Calculated properties

Calculations on Nd3Ga3Ge2O10S3 [P-62c] with revPBE yield a ΔH_f of -1.98 eV per atom.
Calculations on monoclinic Ga2S3 [Cc] with optB88-vdW yield a cell volume per atom of 22.1 Å³ per atom. Experimentally, Ga2S3 (Cc) has a volume of 21.34 Å³/atom (294 K, diffraction).
With PBE+D3, we obtain for Cu3Au-type CrPt3 a cell parameter a of 3.873 angstrom. Experimentally, it has a = 3.874 Å (quoted Cr-Cr distance along the cube edge).
With rev-vdW-DF2, we obtain for chalcopyrite silver gallium disulfide [I-42d] (remark: without LO-TO splitting) a highest Γ-point phonon frequency of 343 cm^-1. When AgGaS2 (I-42d) is measured, the highest zone-centre phonon is 368.3 cm⁻¹ (E(TO) mode).
With DFT (r2SCAN), we obtain for PbTaSe2 [P-6m2] a cohesive energy of 4.71 eV per atom.
Calculations on chiolite Na5Al3F14 with optB86b-vdW yield a cell volume per atom of 11.7 Å³ per atom. When Na5Al3F14 (P4/mnc) is measured, the volume is 11.63 Å³/atom (diffraction).
With MS2, we obtain for pyrochlore KOs2O6 a cell volume per atom of 14.3 Å³ per atom. Measurements on it find a volume of 14.25 Å³/atom (diffraction).
With optB86b-vdW, we obtain for normal spinel magnesium aluminium oxide a longitudinal sound velocity of 9.55 km/s, a shear-wave speed of 5.31 km/s and a Debye temperature of 815 K. In experiments on MgAl2O4 (Fd-3m), the longitudinal speed of sound is 9730 m/s (spinel, polycrystal), the transverse speed of sound is 5.65 km/s (spinel, isotropic polycrystalline average) and the Debye temperature is 862 K (spinel, single crystal, 298 K, from elastic constants, natural, ordered).
With r2SCAN, harmonic, we obtain for spinel ZnGa2O4 [Fd-3m] (remark: without LO-TO splitting) a highest Γ-point phonon frequency of 709 cm^-1. Experiment gives it a highest zone-centre phonon of 714 cm⁻¹ (Raman).
With BLYP, we obtain for zinc-blende CuCl [F-43m] a rigidity modulus μ of the isotropic aggregate of 12.0 GPa, a Young's modulus (isotropic average) of 32.7 GPa, a Poisson's ratio of a randomly oriented polycrystal of 0.363, a C11 of 48.7 GPa, a C12 of 35.3 GPa and a C13 of 35.3 GPa. In experiments on it, the shear modulus is 8.9 GPa, the Young's modulus is 24.8 GPa, the Poisson's ratio is 0.396 (zincblende, Hill average from single-crystal stiffnesses, ultrasonic pulse), the C11 is 45.4 GPa (single crystal, 300 K) and the C12 is 36.3 GPa (cubic, single crystal, 298 K).
Calculations on cubic sodium chlorate with r2SCAN+rVV10 yield a static relative permittivity of 5.0. Experimentally, it has a static permittivity of 5.9 (G0_3, at 1.6 MHz).
With DFT (PBEsol), we obtain for silicon(IV) iodide [Pa-3] a cell parameter a of 11.927 angstrom. In experiments on it, a = 11.99 Å (cubic, X-ray diffraction).